Computed values

formula; symmetry; system; functional; remark; result; measured
Ca-Zr-Pd compound CaZr₂Pd₂; #139; -; DFT-PBEsol; -; "density of states within about 0.2 eV of the Fermi level 0.591 states/eV per atom; shear modulus (Hill average) 28.80 GPa; Young's modulus (Hill average) 78.42 GPa; elastic constant C11 149.5 GPa; elastic constant C12 61.26 GPa; elastic constant C13 81.07 GPa"; -
calcium iron manganese germanide CaFeMnGe₂; #119; -; DFT (r2SCAN); -; "density of states within about 0.2 eV of the Fermi level 0.629 states/eV per atom; spin polarisation near the Fermi level -19.04 %; largest spin moment on one atom 3.519 μB"; -
Cu₃AsSe₄; #215; -; hybrid DFT (HSE06); -; density of states within about 0.2 eV of the Fermi level 0.179 states/eV per atom; -
Ti₂Ru₂NiCuAl₂; #115; -; MS-PBEl; -; density of states within about 0.2 eV of the Fermi level 0.677 states/eV per atom; -
cobalt monosilicide; #62; -; DFT (LDA); -; density of states within about 0.2 eV of the Fermi level 0.585 states/eV per atom; -
ScZrN; P-6m2; -; rev-vdW-DF2; -; density of states within about 0.2 eV of the Fermi level 0.370 states/eV per atom; -
Mg-Zr-Ru compound MgZrRu₄; #216; +3% biaxial strain in the (001) plane, other dimensions held; hybrid DFT (HSE06); -; "density of states within about 0.2 eV of the Fermi level 0.664 states/eV per atom; energy relative to the unstrained cell 36.82 meV/atom; mean in-plane stress, positive in tension 11.68 GPa"; -
tin selenide Sn₃Se₂; #139; -; rVV10; -; density of states within about 0.2 eV of the Fermi level 0.335 states/eV per atom; -
La-Zn-In compound La₃ZnIn₂; #123; +0.75% biaxial strain in the (001) plane; hybrid DFT (HSE06); -; "density of states within about 0.2 eV of the Fermi level 0.590 states/eV per atom; energy relative to the unstrained cell 0.788 meV/atom; mean in-plane stress, positive in tension 0.494 GPa"; -
RuN2; Pnnm; at 6 GPa; hybrid DFT (HSE06); -; density of states within about 0.2 eV of the Fermi level 0.227 states/eV per atom; -
Ag-Al compound AgAl₇; #12; -; DFT (r2SCAN); -; density of states within about 0.2 eV of the Fermi level 0.356 states/eV per atom; -
Sr-Ir-Cd compound Sr₂IrCd; #8; +2.25% biaxial strain in the (001) plane; hybrid DFT (HSE06); -; "density of states within about 0.2 eV of the Fermi level 0.613 states/eV per atom; mean Fermi velocity 4.471 10⁵ m/s; energy relative to the unstrained cell 10.95 meV/atom; mean in-plane stress, positive in tension 2.203 GPa"; -
Zr-Ga compound ZrGa₂; #191; +1.5% shear strain between [0001] and [11-20]; DFT (LDA); -; "density of states within about 0.2 eV of the Fermi level 0.178 states/eV per atom; energy relative to the unstrained cell 1.133 meV/atom; shear stress 1.440 GPa"; -
Sr-Al compound Sr₃Al; #123; -; r2SCAN+rVV10; -; "density of states within about 0.2 eV of the Fermi level 0.885 states/eV per atom; mean Fermi velocity 3.874 10⁵ m/s"; -
molybdenum; #227; -; DFT (r2SCAN); -; "density of states within about 0.2 eV of the Fermi level 1.356 states/eV per atom; Drude plasma energy (mean over directions) 3.225 eV; resistivity times mean free path, ρλ (mean over directions) 10.87 10⁻¹⁶ Ω m²"; Mo (Im-3m): plasma energy = 7.46 eV (by Drude fit to optical constants), product of resistivity and mean free path = 7.7 10⁻¹⁶ Ω m² (film, 295 K, by Fuchs' model, Fuchs-Sondheimer fit of resistivity against thickness)
copper; -; +2% uniaxial strain along [110], other dimensions held; DFT (r2SCAN); -; "density of states within about 0.2 eV of the Fermi level 0.289 states/eV per atom; mean Fermi velocity 11.34 10⁵ m/s; Drude plasma energy (mean over directions) 9.155 eV; resistivity times mean free path, ρλ (mean over directions) 6.689 10⁻¹⁶ Ω m²; energy relative to the unstrained cell 3.499 meV/atom; uniaxial stress, positive in tension 4.806 GPa"; unstrained Cu (Fm-3m): plasma energy = 9.04 eV (unscreened Drude value)
Ti-Ru-Al compound TiRu₄Al₃; #123; -; SCAN; -; density of states within about 0.2 eV of the Fermi level 0.657 states/eV per atom; -
Ti₃VC₂P₂; #156; -; hybrid DFT (HSE06); -; density of states within about 0.2 eV of the Fermi level 0.325 states/eV per atom; -
lead zinc tin sulfide PbZnSnS₃; #156; -; DFT-PBEsol; -; density of states within about 0.2 eV of the Fermi level 0.060 states/eV per atom; -
Ge₃Si₂C; #156; +0.5% biaxial strain in the (10-10) plane; hybrid DFT (HSE06); -; "density of states within about 0.2 eV of the Fermi level 0.041 states/eV per atom; energy relative to the unstrained cell 0.620 meV/atom; mean in-plane stress, positive in tension 1.101 GPa"; -
RuNi4Al5; P4/mmm; -; optB88-vdW; -; density of states within about 0.2 eV of the Fermi level 0.448 states/eV per atom; -
hafnium zirconium carbide Hf₂ZrC₃; #139; -; vdW-DF-cx; -; density of states within about 0.2 eV of the Fermi level 0.141 states/eV per atom; -
Co7Al; Fm-3m; +1.5% uniaxial strain along [001]; hybrid DFT (HSE06); -; "density of states within about 0.2 eV of the Fermi level 0.349 states/eV per atom; spin polarisation near the Fermi level -31.50 %; largest spin moment on one atom 1.792 μB; energy relative to the unstrained cell 0.670 meV/atom; uniaxial stress, positive in tension 1.247 GPa"; -
Nb-Ta-Al compound NbTaAl₆; #123; -; hybrid DFT (HSE06); doubtful: the average over energy may be far from the value at the Fermi level itself, and can even change the other way; density of states within about 0.2 eV of the Fermi level 0.084 states/eV per atom; -
Pd-Sn compound PdSn; #194; -; SG4; -; "density of states within about 0.2 eV of the Fermi level 0.460 states/eV per atom; mean Fermi velocity 8.197 10⁵ m/s"; -
TaNb₃AsBi₃; #25; +1.2% uniaxial strain along [010]; HISS; -; "density of states within about 0.2 eV of the Fermi level 0.189 states/eV per atom; energy relative to the unstrained cell 1.114 meV/atom; uniaxial stress, positive in tension 1.502 GPa"; -
zirconium rhodium zinc germanide Zr₃RhZn₃Ge₂; #189; -; DFT-PBEsol; -; "density of states within about 0.2 eV of the Fermi level 0.341 states/eV per atom; shear modulus (Hill average) 75.70 GPa; Young's modulus (Hill average) 192.1 GPa; elastic constant C11 219.1 GPa; elastic constant C12 76.90 GPa; elastic constant C13 111.8 GPa"; -
Ta-Sn compound Ta₃Sn; #223; -; r2SCAN+SOC; -; density of states within about 0.2 eV of the Fermi level 1.151 states/eV per atom; -
3R-Ta2CS2; R-3m; -; r2SCAN+D3(BJ); -; density of states within about 0.2 eV of the Fermi level 0.263 states/eV per atom; -
CsCo2P2; I4/mmm; -0.8% uniaxial strain along [001]; DFT (r2SCAN); -; "density of states within about 0.2 eV of the Fermi level 0.458 states/eV per atom; energy relative to the unstrained cell 0.341 meV/atom; uniaxial stress, positive in tension -0.635 GPa"; -
magnesium palladium arsenide MgPd₂As; #225; on the lattice of MgPd2Sb; MS2; -; "density of states within about 0.2 eV of the Fermi level 0.389 states/eV per atom; mean Fermi velocity 5.592 10⁵ m/s"; -
Nb-Ni-Cu-Al compound NbNiCuAl; #187; -; LDA (VWN); -; density of states within about 0.2 eV of the Fermi level 0.478 states/eV per atom; -